DFT results

calcite CaCO3; PBEsol+D3; enthalpy of formation: -2.39 eV per atom [measured: formation enthalpy -1206.8 kJ/mol (calcite, 298 K, assessed for consistency with phase equilibria)]
LiCrAsBr (P3m1), neutral Cr vacancy, 36-atom cell; GGA-PBE; net spin magnetisation per cell: 21 Bohr magnetons; largest on-site spin moment: 2.897 Bohr magnetons
tetragonal LaOBiS2, ultrathin sheet, 1 monolayer; LDA; enthalpy of formation: -1.83 eV per atom
CNH6F (R3m, rhombohedral), ultrathin sheet, 1 monolayer; PBE+D3(BJ) (remark: doubtful); ionization potential: 7.84 eV
ScAu2In (Fm-3m), (110) surface, 4.7 Å film; r²SCAN; DOS within ~0.2 eV of EF: 0.649 states/eV per atom
Ag4Cu3Al (Pmm2, orthorhombic), substitutional cadmium on the silver site (Cd_Ag) (next to 10 Ag and 2 Cu), 12.5% Cd doping; GGA-PBEsol; DOS within ~0.4 eV of EF: 0.289 states/eV per atom
chalcopyrite CuGaTe2 (I-42d), (110) surface, 8.6 Å film; r²SCAN; calculated smallest valence-to-conduction band gap at the same k-point: 1.241 eV [measured: bulk CuGaTe2 (chalcopyrite, I-42d): band gap 1.23 eV]
T2-MgAl2C2 (P-3m1), Cu substituting for Mg, 1 in 9; r²SCAN; calculated energy gap between occupied and unoccupied states: 0.000 eV
3R-GaSe; PBE+D3(BJ); lattice parameter along the a axis: 3.780 angstrom; cell length c: 23.80 angstrom; ρ: 5.032 g/cm^3; average nearest-neighbor distance: 2.467 angstrom; average interlayer distance d: 7.933 angstrom [measured: a = 3.755, c = 23.91 Å (γ (3R)); GaSe (hexagonal, P63/mmc): density 5.03 g/cm³]
TeSe5 (P1); PET-OMAD-S (machine-learned potential) (remark: doubtful: it relaxed to a cell whose proportions differ from the given one's by over 8%); mean atomic volume: 25.2 Å3/atom
SnSSe (P3m1, trigonal), neutral antisite selenium on the sulfur sublattice (Se_S) (site 4 of 4), 36-site supercell; PBE0@PBE; calculated max. energy gap near EF: 1.693 eV; calculated energy gap between occupied and unoccupied states: 1.693 eV [measured: SnSSe (alloy, P-3m1): band gap 1.59 eV (nanostructure, diffuse reflectance)]
Ge2Sb2Te5 (Cm), (010) surface, 6.1 Å film; HSE06; E_vac − E_CBM: 3.83 eV
CuAu-ordered Ga2SbAs (P-4m2); PET-OMat-S (machine-learned potential); shear modulus (VRH average): 33.04 GPa; Hill-averaged Young's modulus: 81.66 GPa; excess enthalpy over a mechanical mixture of F-43m GaSb and F-43m GaAs: 26.52 meV atom⁻¹; Hill-averaged Poisson ratio: 0.236; longitudinal sound velocity vl (polycrystalline): 4.289 km/s; vt (polycrystal): 2.522 km/s
ZrSiO4 (I41/amd); RPBE; calculated band gap Eg: 4.38 eV [measured: band gap 6.5 eV (body-centred tetragonal, approximate)]
rock-salt CaSe (Fm-3m), (001) surface, 11.8 Å film; GGA-PBEsol; ionization potential: 4.81 eV
SnPtSe4 (C2/m, monoclinic), ultrathin sheet, 1 monolayer; rSCAN (remark: doubtful: it includes the strain energy of another functional's geometry); enthalpy of formation: -0.43 eV per atom
Ti3WSi8 (C2, monoclinic), substitutional germanium on the silicon site (Ge_Si) (next to 2 Si and 4 Ti), sublattice concentration 1/24; GGA-PBE; DOS within ~0.4 eV of EF: 0.404 states/eV per atom
ZrMoS4 (Pmmn); PBE+D3(BJ); DOS within ~0.4 eV of EF: 0.568 states/eV per atom
Zn5Se3Te2 (Imm2, orthorhombic); GGA-PBEsol; electron effective mass: 0.08 mₑ
Al2BAs3 (P3m1, trigonal), (11-20) slab, 9.5 Å thick layer; HSE06@PBE; calculated band gap Eg: 1.14 eV
ScZn2Te3H (P-6m2), (11-20) surface, 9.7 Å film; AM05 (remark: doubtful: it includes the strain energy of another functional's geometry); surface energy: 0.39 J/m²
Mg14AlBi (P-6m2, hexagonal), neutral magnesium monovacancy (V_Mg) (next to 1 Al, 1 Bi and 10 Mg), vs. pure elements, 32 atoms/cell; PET-MAD-S 1.6 (machine-learned potential); ΔEf: 0.75 eV
HfZrSiGeO8 (Pm); MACE-MPA-0 (machine-learned potential); vt (polycrystal): 3.001 km/s; Debye temperature ΘD from the average sound velocity: 444.0 K
LaScTe (P4/nmm, tetragonal), (100) slab, 8.9 Å thick layer; GGA-PBE; work function: 3.08 eV
In (Im-3m, cubic), (001) slab, 13.3 Å thick layer; GGA-PBEsol; work function: 3.67 eV [measured: In (tetragonal, I4/mmm): work function 4.12 eV]
ScInN2 (P4/mmm, tetragonal); GGA-PBEsol; enthalpy of formation: -0.89 eV per atom
TiPt2TeSSe4, ultrathin sheet; rSCAN; E_vac − E_CBM: 4.83 eV
GeSn5N8 (Pm, monoclinic); GGA-PBEsol (remark: doubtful: the gap is so narrow that the bands may be crossed or inverted); calculated band gap Eg: 0.11 eV
BiTeCl (P63mc, hexagonal), ultrathin sheet, 1 monolayer; r2SCAN+D3(BJ) (remark: doubtful: it includes the strain energy of another functional's geometry); enthalpy of formation: -0.61 eV per atom
HfZr2CN2 (Immm, orthorhombic), (001) slab, 19.6 Å thick layer; GGA-PBE; average nearest-neighbor distance: 2.253 angstrom; distance between the top and bottom atomic planes of the slab: 17.76 angstrom; separation of the closest pair of atoms: 2.160 angstrom
Ba5Si3 (P4/ncc), Ga substituting for Si (next to 1 Si), 1 in 12; MACE-MPA-0 (machine-learned potential); substitutional energy: 0.14 eV
galena (PbS) (Fm-3m), Au substituting for Pb, 25% Au; GGA-PBE; lattice parameter along the a axis: 6.005 angstrom; ⟨dNN⟩ (dopant site, 6-fold coordination): 2.953 angstrom; ΔV/V (per-atom volumes): -0.392 %